{"formula": "Th2S3-type titanium sesquioxide", "experiment": "a = 7.825, b = 2.851, c = 8.097 Å (powder, X-ray diffraction, on the paper's own axes)", "xc": "HSE06 hybrid DFT", "unit cell dimension a [Å]": 7.770, "lattice parameter b [Å]": 2.819, "c-axis lattice parameter [Å]": 8.114}
{"formula": "trigonal YScAu2Ga2", "sg": "P-3m1", "case": "(11-20) facet, 4.4 Å slab", "xc": "r2SCAN+SOC", "N(E) within ~0.2 eV of E_F [states/eV per atom]": 0.844}
{"formula": "MoGeSi", "sg": "P4/mmm", "xc": "PET-OMat-S (machine-learned potential)", "wavenumber of the lowest-lying optical phonon at the Brillouin zone centre (negative if imaginary) [cm-1]": 153.3}
{"formula": "stishovite (SiO2)", "sg": "P42/mnm", "case": "(100) surface, 6.3 Å film", "experiment": "SiO2 (amorphous): mean surface energy = 0.259 J/m² (296 K, heat of solution)", "xc": "GGA-PBEsol", "surface energy per unit area [J/m²]": 1.3}
{"formula": "tetragonal VCo8", "sg": "I4/mmm", "case": "(110) facet, 20.9 Å slab", "xc": "GGA-PBEsol", "remark": "doubtful", "surface energy per unit area [J/m²]": 3.0}
{"formula": "tetragonal zirconium monosulfide (ZrS)", "sg": "P4/nmm", "case": "(100) facet, 8.9 Å slab", "xc": "GGA-PBEsol", "workfunction [eV]": 3.3}
{"formula": "Ag8Ge", "sg": "I4/mmm", "case": "(100) surface, 17.2 Å film", "xc": "r2SCAN meta-GGA", "surface energy per unit area [J/m²]": 1.0}
{"formula": "rhombohedral La2FePdO6", "sg": "R-3", "xc": "r2SCAN meta-GGA", "remark": "not the ground state", "N(E) within ~0.2 eV of E_F [states/eV per atom]": 0.203, "DOS spin polarization near E_F [%]": -100, "largest local spin magnetic moment μ_spin [μB]": 3.720}
{"formula": "tetragonal Ba2Sr2Cu", "sg": "P4/mmm", "xc": "GGA-PBEsol", "N(E) within ~0.4 eV of E_F [states/eV per atom]": 1.104}
{"formula": "Sc4BBi2", "sg": "I4/mmm", "xc": "SevenNet-l3i5 (machine-learned potential)", "heat of formation [eV atom⁻¹]": -0.7}
{"formula": "rhombohedral Co2Ni4Al9", "sg": "R3", "xc": "MEAM (force field)", "bulk modulus B [GPa]": 118}
{"formula": "vanadium dioxide(R)", "case": "phosphorus substituting for oxygen (P_O), 1/16 substitution", "xc": "HSE06 hybrid DFT", "N(E) within ~0.4 eV of E_F [states/eV per atom]": 0.020, "DOS spin polarization near E_F [%]": 65.40, "total spin moment per cell [μB]": 7, "largest local spin magnetic moment μ_spin [μB]": 1.179}
{"formula": "Mg2Hg2Zn3CdS8", "sg": "Pm", "xc": "MACE-MPA-0 (machine-learned potential)", "bulk modulus B [GPa]": 56}
{"formula": "trigonal LaPtI", "sg": "P-3m1", "case": "ultrathin sheet, 1-layer-thick film", "xc": "HSE06+BSE", "remark": "doubtful", "E_b (lowest direct exciton) [eV]": 0.402, "optical gap (lowest bright exciton) [eV]": 1.155}
{"formula": "monoclinic GaAl3N2As2", "sg": "Pm", "case": "neutral gallium vacancy defect (VGa), pure-element reservoirs, 32-atom supercell", "xc": "HSE06 hybrid DFT", "remark": "doubtful: it includes the strain energy of another functional's geometry", "energy of formation [eV]": 3.4}
{"formula": "Ruddlesden-Popper Ba2ZrO4", "sg": "I4/mmm", "case": "C substituting for O (next to 2 Zr), 1 in 20", "xc": "GGA-PBEsol", "remark": "doubtful: two programs disagree under PBEsol", "largest local spin magnetic moment μ_spin [μB]": 1.069}